{"formula": "mercury indium oxide (HgIn2O4)", "sg": "Fd-3m", "xc": "HSE06 hybrid DFT", "calculated E_gap [eV]": 1.62}
{"formula": "rubidium aluminum bromide (RbAlBr4)", "sg": "I4_1/a", "xc": "HSE06 hybrid DFT", "calculated E_gap [eV]": 5.29}
{"formula": "InCl", "sg": "Fm-3m", "xc": "HSE06 hybrid DFT", "calculated E_gap [eV]": 1.92}
{"formula": "KSbBr2Cl2", "sg": "P2/c", "xc": "HSE06 hybrid DFT", "calculated E_gap [eV]": 3.65}
{"formula": "ZrPO3N", "sg": "Ima2", "xc": "r2SCAN+D4", "calculated E_gap [eV]": 3.97}
{"formula": "K2Ga2As2O7", "sg": "R-3m", "xc": "r2SCAN+rVV10", "calculated E_gap [eV]": 4.59}
{"formula": "Li2BaGeO4", "sg": "P3_121", "xc": "DD-r2SCANH with spin-orbit coupling", "calculated E_gap [eV]": 7.23}
{"formula": "cesium lead bromide", "sg": "P6_3/mmc", "xc": "HSE06 hybrid DFT", "calculated E_gap [eV]": 3.05}
{"formula": "SnB2O3F2", "sg": "P31m", "xc": "HSE06 hybrid DFT", "calculated E_gap [eV]": 5.75, "experimental value": "band gap 5.1 eV (powder, UV-vis reflectance)"}
{"formula": "Na6TiSi2O9", "sg": "Cmc2_1", "xc": "HSE06 hybrid DFT", "calculated E_gap [eV]": 5.69}
{"formula": "potassium silver sulfide (KAgS)", "sg": "Cmcm", "xc": "HSE06 hybrid DFT", "calculated E_gap [eV]": 2.99}
{"formula": "matlockite-type lead fluorobromide", "xc": "DD-RSH-CAM with spin-orbit coupling", "calculated E_gap [eV]": 3.89}
{"formula": "RbAsTe2", "sg": "R-3m", "xc": "HSE06 hybrid DFT", "calculated E_gap [eV]": 1.16}
{"formula": "SnSe2", "sg": "R-3m", "xc": "HSE06+D3", "calculated E_gap [eV]": 0.77, "experimental value": "SnSe2 (trigonal, P-3m1): band gap 0.97 eV (indirect)"}
{"formula": "AgCrTe2", "sg": "R3m", "xc": "r2SCAN+rVV10", "calculated E_gap [eV]": 0.20}
{"formula": "lead(II) oxide", "sg": "P2_13", "xc": "DD-r2SCANH with spin-orbit coupling", "calculated E_gap [eV]": 3.39, "experimental value": "PbO (phase not stated): band gap 2.8 eV"}